selenium (No. 136); HSEsol; calculated electronic band gap 0.00 eV; vs experiment: Se (P3121): band gap = 1.8 eV (0 K)
ZrRh2Zn (No. 225); rMS-RPBEl; density of states N(E) averaged over approximately EF ± 0.2 eV 0.194 states/eV per atom; Fermi velocity averaged over the Fermi surface 4.820 10⁵ m/s
Li2CdGeSe2Te2 (No. 42), +2% biaxial strain in the (010) plane, other dimensions held; r2SCAN meta-GGA; lowest optical phonon frequency at Γ (imaginary shown as negative) 44.21 cm^-1
MgHf2C (No. 160); GGA-PBEsol; C13 35.86 GPa; C33 178.7 GPa; C44 11.70 GPa; isotropically averaged Drude plasma energy 3.715 eV; in-plane Drude plasma frequency 4.188 eV; bare c-axis plasma frequency ωp,c 2.515 eV
LaNbAl4 (No. 216), on the lattice of ScNbAl4; r2SCAN-L; calculated electronic band gap 0.00 eV
Pb3Si5 (No. 121); vdW-DF3-opt2; density of states N(E) averaged over approximately EF ± 0.2 eV 0.054 states/eV per atom
HgBiAs (No. 160); WC; density of states N(E) averaged over approximately EF ± 0.2 eV 0.387 states/eV per atom; Fermi velocity averaged over the Fermi surface 9.230 10⁵ m/s
Ni3Sn (No. 194), -1.6% biaxial strain in the (10-10) plane; GGA-PBEsol; average volume per atom 12.2 Å3/atom; vs experiment: unstrained Ni3Sn (P63/mmc): volume = 12.89 Å³/atom (diffraction)
L12 TiPd3, +2% biaxial strain in the (001) plane, other dimensions held; r2SCAN meta-GGA; average nearest-neighbor distance ⟨dNN⟩ 2.780 Å; shortest bond length from Ti to its first coordination sphere 2.780 Å; longest Ti bond length in the first coordination shell 2.808 Å
B3PAsSb (No. 156), -1.6% uniaxial strain along [0001]; PBEsol+D3(BJ); calculated minimum direct energy gap 1.429 eV
BaAuSi (No. 194); BLYP; ΔEf -0.68 eV/atom
Cd4HgSTe4 (R3m); HSE06 hybrid DFT; effective mass of electrons 0.08 m_e
Ti2Ir (I4/mcm); r2SCAN meta-GGA; density of states N(E) averaged over approximately EF ± 0.2 eV 1.076 states/eV per atom
Na4H2O2BrCl (No. 6), -3% uniaxial strain along [010]; HSE06 hybrid DFT; unit-cell edge length a 6.303 Å; unit-cell parameter b 3.588 Å; lattice constant c 7.468 Å; mass density 2.488 g/cm3; average nearest-neighbor distance ⟨dNN⟩ 1.870 Å; shortest bond length from O to its first coordination sphere 0.961 Å
cadmium telluride; GGA-PBEsol; average volume per atom 34.2 Å3/atom; vs experiment: volume = 34.01 Å³/atom (diffraction)
CoAl3 (Cmcm); r2SCAN meta-GGA; bulk modulus B0 136 GPa
Fr2CdH4 (No. 139), +3.6% shear strain between [001] and [110]; HISS; lowest optical phonon frequency at Γ (imaginary shown as negative) -205.2 cm^-1
NbRh (P4/mmm); SCAN+rVV10; average volume per atom 15.4 Å3/atom; vs experiment: volume = 15.38 Å³/atom (diffraction)
Rh5Ru (No. 123); PET-OMAD-S (machine-learned potential); lowest optical phonon frequency at Γ (imaginary shown as negative) 100.5 cm^-1
Sc2HfAu (No. 123), on the lattice of Sc2HfCu; HSE06 hybrid DFT; calculated electronic band gap 0.00 eV
ordered Sb2Te2Se0.5S0.5 (No. 10); r2SCAN+rVV10; mass density 6.048 g/cm3; average nearest-neighbor distance ⟨dNN⟩ 2.957 Å; unit-cell edge length a 7.240 Å; unit-cell parameter b 4.176 Å; lattice constant c 10.35 Å; lattice parameter β (conventional cell) 103.5 °
ZnAlPO (No. 29); r2SCAN meta-GGA; ΔEf -1.23 eV/atom
ZrPd5As (No. 123); OFR2; density of states N(E) averaged over approximately EF ± 0.2 eV 0.364 states/eV per atom
RuPdNi2 (No. 123); PET-OMat-S (machine-learned potential); bulk modulus B0 196 GPa